Calculated properties

Experimentally, unstrained HfO2 (P21/c) has a highest zone-centre phonon of 773 cm⁻¹ (Raman scattering). Calculations on HfO2 in P42/nmc (+4.5% biaxial strain in the (001) plane, other dimensions held) with PBEsol (remark: without LO-TO splitting) yield a highest phonon wavenumber at q = 0 (without LO–TO splitting) of 615 cm-1.

Calculations on rhombohedral lanthanum yttrium scandium oxide (LaYSc₂O₆) in R32 with PBE yield a calculated bandgap of 3.98 eV.

With r2SCAN, we obtain for Ta10Ge3Si3 in Fmm2 a ΔEf of -0.51 eV per atom.

Calculations on alpha-quartz SiO₂ with BKS (force field) yield a lowest zone-centre optic mode frequency (negative when imaginary) of 168.9 cm-1.

With WC, we obtain for a sheet of Sb₂SeTe₂ (ε_biax = +1.6% in plane) (remark: doubtful) an electron affinity of 4.41 eV.

With r2SCAN, we obtain for Ta3VN4O4 in Cm (-1.5% uniaxial strain along [010]) an E_strain of 2.659 meV atom⁻¹ and a tension-positive uniaxial stress of -4.149 GPa.

Calculations on HfTa2Nb2C5 in P1 (P1 order) with r2SCAN+SOC (remark: doubtful: it includes the strain energy of another functional's geometry) yield an energy relative to the Cm ordering of -2.857 meV atom⁻¹.

When unstrained BaTiO3 (Pm-3m) is measured, the band gap is 3.41 eV (thermal gap from high-temperature equilibrium conductivity (above 600 C), conductivity minimum vs PO2). With GW (G₀W₀@LDA), we obtain for cubic BaTiO3 in Pm-3m (-0.75% biaxial strain in the (001) plane) a calculated bandgap of 3.13 eV.

With BLYP, we obtain for rhombohedral Al₂NP in R3m an incompressibility of 98 GPa.

Measurements on LaMgGa (P-62m) find a volume of 25.56 Å³/atom (diffraction). Calculations on hexagonal intermetallic LaMgGa in P-6m2 with PBEsol yield a cell volume per atom of 24.8 Å³/atom.

Calculations on hexagonal In₂SeS in P6₃mc (at 4 GPa) with PBE+D3 yield a cell volume per atom of 25.6 Å³/atom.

Calculations on TaWSe4 in P-6m2 with PBE+D3(BJ) yield a ΔEf of -0.67 eV per atom.